[MACE-MPA-0 (machine-learned potential)] Ag2ZnGa2 (P-3m1): enthalpy of formation = 0.0 eV per atom
[optB88-vdW] tetragonal MoGe2: volume = 16 Å³ per atom [experiment: MoGe2 (Pnma): volume 15.65 Å³/atom (diffraction)]
[LDA] Sn2Zn2SeTe3 (R3m) (remark: doubtful: it includes the strain energy of another functional's geometry): enthalpy of formation = -0.2 eV per atom
[optB88-vdW] LuNi4Al (F-43m): volume = 13 Å³ per atom
[HSE] TaIr (Cmcm): lowest ω_opt(Γ) (< 0 if imaginary) = 116.5 cm-1
[r²SCAN] Ir2RhAl3 (Cmmm): maximum first-shell Ir–neighbour separation r_max = 2.599 Å
[r²SCAN] Co2Fe3 (C2/m), -1.2% (001) biaxial strain: magnetic moment per atom = 2.4 μB/atom
[r²SCAN] Sc2MoB6 (P6/mmm): N(E) within ~0.2 eV of EF = 0.147 states/eV per atom
[rVV10] TiSTe (P-6m2): N(E) within ~0.2 eV of EF = 0.809 states/eV per atom, near-EF spin polarization = 21.61 %, largest single-site spin moment (m_max) = 0.141 μB
[r²SCAN] VBiO5 (C2/c), (001) biaxial strain, ε∥ = +1.5%, ε⊥ = 0: average nearest-neighbour interatomic distance = 1.806 Å, distance from bismuth to the closest atom in its first coordination shell = 2.045 Å, maximum first-shell Bi–neighbour separation r_max = 2.131 Å
[LDA] Sc4Sb2AsTe (Cmmm) (remark: doubtful: it includes the strain energy of another functional's geometry): enthalpy of formation = -1.2 eV per atom
[r²SCAN] Sn2Be2SSe3 (P3m1): enthalpy of formation = -0.5 eV per atom
[GGA-PBEsol] ZrTiNSe (P-6m2): electron-phonon resistivity at 300 K = 24 μΩ-cm
[HSE12s] ReAlB4 (P6/mmm): C33 = 540.9 GPa, C44 = 45.82 GPa, ν_VRH = 0.303
[optB88-vdW] Ca2La2Ru (P4/mmm): N(E) within ~0.2 eV of EF = 0.949 states/eV per atom
[GGA-PBEsol] Ca2Ru (Fm-3m): volume = 26 Å³ per atom
[r2SCAN-L] MgZr2Ti (P4/mmm): enthalpy of formation = 0.0 eV per atom
[r2SCAN+D3(BJ)-ATM+SOC] MgYIr2Ga2 (P-3m1), +2% biaxial strain in the (0001) plane: N(E) within ~0.2 eV of EF = 0.255 states/eV per atom, energy difference ΔE with respect to the unstrained lattice = 12.43 meV/atom, mean biaxial stress (tension positive) = 5.199 GPa
[HSE] MgCdPd3Si (R3m), [1-100] axis strained uniaxially by -1.6%: volume = 16 Å³ per atom
[GGA-PBEsol] HgBiOTe (C2) (remark: without LO-TO splitting): highest Γ-point phonon frequency = 387 cm-1
[HSE] Si7C (Pmm2), [010] axis strained uniaxially by +1.2% (remark: doubtful: the run may have ended in a false, metastable or unconverged electronic or spin state): calculated bandgap energy = 0.0 eV
[GGA-PBEsol] Lu2Sc4Bi3Te3 (C2/m): enthalpy of formation = -1.0 eV per atom
[r²SCAN] SrCo2Ge2 (Fmmm): volume = 17 Å³ per atom
[HSE] CuHg2AlSeS3 (Cm): hole eff. mass (directional harmonic avg.) = 0.386 mₑ, alloy formation enthalpy from the I-42m parent compounds CuHg2AlS4 and CuHg2AlSe4 = 3.594 meV/atom